Simulation summary

Formula; Space group; Case; Functional; Remark; Result; observed
tetragonal CsRb₂MnO₄; I-42m; -; HSE; -; calculated band gap 3.8 eV; -
CaInZnSi2; I-4m2; -; GGA-PBEsol; -; minimum optical phonon frequency ω_min at the Γ point (imaginary modes negative) 58.15 cm^-1; -
AuSnP; C2; -; TM; -; heat of formation 0.0 eV per atom; -
R-Nb2O5; C2/m; +2.4% uniaxial strain along [001]; r²SCAN; -; conduction-band effective mass 0.78 m_e; Nb2O5 (α): electron mass 4 m_e (oxygen-deficient, n-type, Seebeck effect)
cubic Pd₂AuTl; Pm-3m; -; GGA-PBEsol; -; N(E) within ~0.4 eV of E_F 0.418 states/eV per atom; -
α-PbO2; Pbcn; -1.6% uniaxial strain along [001]; optPBE-vdW; -; cell volume per atom 14 Å³ per atom; unstrained PbO2 (Pbcn): volume 13.49 Å³/atom (diffraction)
hexagonal CrFe₃; P6₃/mmc; -; v2-sregTM; doubtful; net magnetization 0.3 μB/atom; -
Ca4Sn2S3O5; Pm; +1% biaxial strain in the (001) plane, other dimensions held; GGA-PBEsol; -; "strain energy 1.717 meV atom⁻¹; half-trace of the in-plane stress tensor (compression negative) 1.820 GPa"; -
trigonal Ce₂AgAuGe₂; P3m1; -; r²SCAN; -; "N(E) within ~0.2 eV of E_F 0.321 states/eV per atom; spin polarisation of the electronic states near the Fermi level 76.61 %; largest local spin magnetic moment μ_spin 0.982 Bohr magnetons"; -
orthorhombic CsPbBr₃; Cmcm; -1% uniaxial strain along [100]; GGA-PBEsol; -; cell volume per atom 37 Å³ per atom; unstrained CsPbBr3 (Pnma): volume 39.83 Å³/atom (diffraction)
MnCr4Al; F-43m; -; GGA-PBEsol; -; cell volume per atom 12 Å³ per atom; -
CsK2Au3Sb2; R-3m; -; PBEsol+D3; -; cell volume per atom 29 Å³ per atom; -